Simulation summary

compound  symmetry  case  method  remark  highest optical phonon frequency at Γ [cm-1]  experiment
K2O6RuSc  Amm2  -  MACE-MPA-0 (machine-learned potential)  without LO-TO splitting  769  -
Cu3Ir2Pt  P-6m2  on the lattice of PtNi2Cu3  HSE  without LO-TO splitting  293  -
AlLaO3  Imma  -  r²SCAN  without LO-TO splitting  768  -
In2ZrBr6  P-3m1  -  LDA  without LO-TO splitting  236  -
CuO3Sr2  Immm  +2% uniaxial strain along [001]  GGA-PBEsol  without LO-TO splitting  543  -
F6PbSr  R-3  on the lattice of SrSnF6  GGA-PBEsol  without LO-TO splitting  540  -
BiHfLaO6  P312  -  GGA-PBEsol  without LO-TO splitting  624  -
B4LuY3  Cm  -1.6% biaxial strain in the (001) plane  MACE-MPA-0 (machine-learned potential)  without LO-TO splitting  945  -
Y4Si3GeO14  Pm  -  GGA-PBEsol  without LO-TO splitting  1004  -
CoLa2MnSi6  Amm2  -2.25% biaxial strain in the (001) plane  MACE-MPA-0 (machine-learned potential)  without LO-TO splitting  350  -
Sc2AlP  Cmcm  -  PET-OMat-S (machine-learned potential)  without LO-TO splitting  401  -
LaLuO3  P-6m2  -  GGA-PBEsol  without LO-TO splitting  624  -
Nb3Rh  Fm-3m  -  PET-OMat-S (machine-learned potential)  without LO-TO splitting  215  -
chalcopyrite As2CdSn  I-42d  +1% uniaxial strain along [110]  r²SCAN  without LO-TO splitting  225  -
In2Ga3As4Sb  R3m  +2% biaxial strain in the (0001) plane  PET-OMAD-S (machine-learned potential)  without LO-TO splitting  246  -
InTe  Fm-3m  -3% uniaxial strain along [111], other dimensions held  r²SCAN  without LO-TO splitting  92  -
Nb2Si2TiZr  P4mm  -  r²SCAN  without LO-TO splitting  387  -
Li3OPSe3  Cm  -  MACE-MPA-0 (machine-learned potential)  without LO-TO splitting  878  -
As2Ge2Te5  P-3m1  -2.25% uniaxial strain along [11-20], other dimensions held  r2SCAN+rVV10  without LO-TO splitting  200  -
Hf2S6Ti  P-3m1  +2% biaxial strain in the (0001) plane, other dimensions held  r2SCAN+D3(BJ)  without LO-TO splitting  336  -
BiBr6CsLi2  R-3  -  r2SCAN+D4  without LO-TO splitting  251  -
O6Sr2TiZr  C2/m  -0.8% biaxial strain in the (001) plane  GGA-PBEsol  without LO-TO splitting  813  -
MgCdPb2P4  I-4  -  GGA-PBEsol  without LO-TO splitting  352  -
FePdPt2  P4/mmm  -0.75% uniaxial strain along [110]  EAM (force field)  without LO-TO splitting  224  -
C2SeSnTi4  P-6m2  -  MACE-MPA-0 (machine-learned potential)  without LO-TO splitting  509  -
AsCdLi  P63mc  -  PET-MAD-S 1.6 (machine-learned potential)  without LO-TO splitting  292  -
O2Pb3Y6  I4/mmm  -  MACE-MPA-0 (machine-learned potential)  without LO-TO splitting  301  -
Al3As5BGa  R3m  +1.5% biaxial strain in the (0001) plane, other dimensions held  GGA-PBEsol  without LO-TO splitting  614  -
scheelite O4ScV  -  -0.75% biaxial strain in the (001) plane  GGA-PBEsol  without LO-TO splitting  830  unstrained O4ScV (I41/a): highest zone-centre phonon 826.1 cm⁻¹ (powder, Raman)
AsGaNa  C2/m  +1.12% shear strain between [001] and [010]  GGA-PBEsol  without LO-TO splitting  261  -
MoN2Zr  P-6  -  GGA-PBEsol  without LO-TO splitting  691  -
MoW5  P4/mmm  -  HSE  without LO-TO splitting  269  -